With r2SCAN + spin-orbit coupling, we obtain for Tl2AgICl6 (space group #12) a r2SCAN+SOC band gap of 1.01 eV.
Calculations on C16H10BrF3N2O (space group #2) with r2SCAN + spin-orbit coupling yield a r2SCAN+SOC band gap of 3.29 eV.
Calculations on BaNb2O6 (space group P-31m) with r2SCAN + spin-orbit coupling yield a r2SCAN+SOC band gap of 3.86 eV. In experiments on BaNb2O6 (C2221), the band gap is 3.77 eV (powder, diffuse reflectance).
With r2SCAN + spin-orbit coupling, we obtain for SrGaH4I (space group C2/m) a r2SCAN+SOC band gap of 3.96 eV.